Calculated properties

| Compound | Space group | System | Method | Calculated E_gap [eV] | experimental value |
|---|---|---|---|---|---|
| coesite (SiO2) | C2/c | - | DFT-PBE | 5.54 | SiO2 (quartz, P3121): band gap 9.0 eV (approximate) |
| GaAl₂BN₄ | Pm, no. 6 | - | RPBE | 3.22 | - |
| willemite-II trisilicon tetranitride | - | +2.4% strain applied along the [001] axis | DFT (LDA) | 3.85 | unstrained Si3N4 (amorphous): band gap 5.0 eV (stoichiometric) |
| elemental silicon (Si) | - | - | HSE03 | 1.04 | band gap 1.12 eV (adamantine, 300 K) |
| Rb₃Na₂Br₅ | I4/mmm, no. 139 | pressure: 4 GPa | DFT-PBE | 4.22 | - |
| LaLuTa₂O₈ | C2, no. 5 | - | DFT-r2SCAN | 4.45 | - |
| MgCu₃O₄ | P4mm, no. 99 | lattice fixed to that of MgSn₃O₄ | rev-vdW-DF2 | 0.00 | - |
| Hg4S3Te | Cm | at 4 GPa | DFT-HSE06 | 0.31 | - |
| BaCoOSe | Cmcm, no. 63 | -1.2% (001) biaxial strain | DFT-PBEsol | 0.00 | - |
| spinel Lu₂CdS₄ | - | - | DFT-PBE | 1.13 | band gap 2.5 eV (powder, 300 K, optical) |
| wurtzite BeO | P63mc | - | HSE06@PBE | 9.51 | band gap 10.6 eV |
| Au4CuIn2Sn | Pmm2 | at 16 GPa | DFT-r2SCAN | 0.00 | - |